Formula  Symmetry  Case  Method  Remark  Result  expt.
CaYNO  P4/mmm  -  BLYP  -  formation energy -2.65 eV/atom  -
Ba2ZrNbO6  Fm-3m  -  DFT-HSE06  doubtful: it includes the strain energy of another functional's geometry  formation energy -3.20 eV/atom  -
AlB3Sb4  R3m  -  DFT-PBEsol  without LO-TO splitting  highest zone-center phonon 587 cm-1  -
WMo2  Cmcm  -  DFT-r2SCAN  -  density of states within about 0.2 eV of the Fermi level 0.517 states/eV per atom; Drude plasma energy (mean over directions) 7.670 eV; resistivity times mean free path, ρλ (mean over directions) 7.668 10⁻¹⁶ Ω m²  -
Au2CuSn  Pm  -  DFT-PBEsol  -  volume 17.9 Å³/atom  -
Sc2AsO  R-3m  -  DFT-HSE06  -  density of states within about 0.2 eV of the Fermi level 0.343 states/eV per atom; mean Fermi velocity 5.462 10⁵ m/s  -
Ca2LaNbO6  R-3  -  DFT-PBEsol  -  theoretical band gap 3.44 eV  -
Cd3SnTe4  R-3m  -  DFT-r2SCAN  without LO-TO splitting  highest zone-center phonon 142 cm-1  -
Ti3MoS2Se6  Pmm2  -  vdW-DF-cx  -  density of states within about 0.4 eV of the Fermi level 0.496 states/eV per atom  -
In8P7As  P3m1  -  DFT-HSE06  -  theoretical smallest direct gap 1.161 eV  -
Y4FeRuNi2  I4/mmm  -  DFT-PBEsol  -  longitudinal speed of sound in a polycrystal 4.795 km/s; transverse speed of sound in a polycrystal 2.530 km/s; elastic Debye temperature 318.8 K  -
Ta2CrFe  Fm-3m  -  MACE-MPA-0 (machine-learned potential)  -  volume 14.5 Å³/atom  -
Li2GeSe3  Imm2  -  mBJ  -  hole mass (harmonic mean over directions) 1.082 m_e  -
beta-Al2TiO5  Cmcm  -  PET-OMAD-S+D3(BJ) (machine-learned potential)  -  volume 10.0 Å³/atom  -
MgHg2Zn2Se5  I-4m2  -  DFT-PBEsol  without LO-TO splitting  highest zone-center phonon 310 cm-1  -
TaNi6Ga  P4/mmm  -  MACE-MPA-0 (machine-learned potential)  -  lowest optical phonon at the zone centre (negative if imaginary) 119.7 cm⁻¹  -
ScInAl2N4  P-4m2  -  DFT-r2SCAN  -  electron effective mass 0.29 m_e  -
ScHf2Pt3  P4/mmm  -  AM05  -  density of states within about 0.2 eV of the Fermi level 0.800 states/eV per atom  -
SrLa3Zn2  P4/mmm  -  DFT-PBEsol  -  elastic constant C33 40.02 GPa; elastic constant C44 21.79 GPa; Drude plasma energy (mean over directions) 3.034 eV; Drude plasma energy (in the basal plane) 3.342 eV; resistivity times mean free path, ρλ (mean over directions) 15.21 10⁻¹⁶ Ω m²; resistivity times mean free path, ρλ (in the basal plane) 13.36 10⁻¹⁶ Ω m²  -
cubic ZrO2  Fm-3m  -  DFT-PBEsol  without LO-TO splitting  highest zone-center phonon 566 cm-1  ZrO2 (monoclinic, P21/c): highest zone-centre phonon = 753 cm⁻¹ (powder, Raman spectroscopy)
BaY3Pd  Pm-3m  -  PET-OMat-S (machine-learned potential)  -  longitudinal speed of sound in a polycrystal 3.709 km/s; transverse speed of sound in a polycrystal 1.986 km/s; elastic Debye temperature 201.2 K  -
Sc6CuAuIn4  I4/mmm  biaxially strained by -1.5% in the (001) plane  DFT-r2SCAN  -  density of states within about 0.4 eV of the Fermi level 0.779 states/eV per atom; energy relative to the unstrained cell 1.869 meV/atom; mean in-plane stress, positive in tension -0.949 GPa  -
Al6P4AsSb  P3m1  -  DFT-PBEsol  doubtful: the gap is so narrow that the bands may be crossed or inverted  theoretical smallest direct gap 0.316 eV  -
Mg2ScAg  P4mm  -  DFT-PBEsol  -  density of states within about 0.2 eV of the Fermi level 0.596 states/eV per atom; mean Fermi velocity 4.518 10⁵ m/s; shear modulus (Hill average) 27.12 GPa; Young's modulus (Hill average) 69.98 GPa; elastic constant C11 76.37 GPa; elastic constant C12 50.62 GPa  -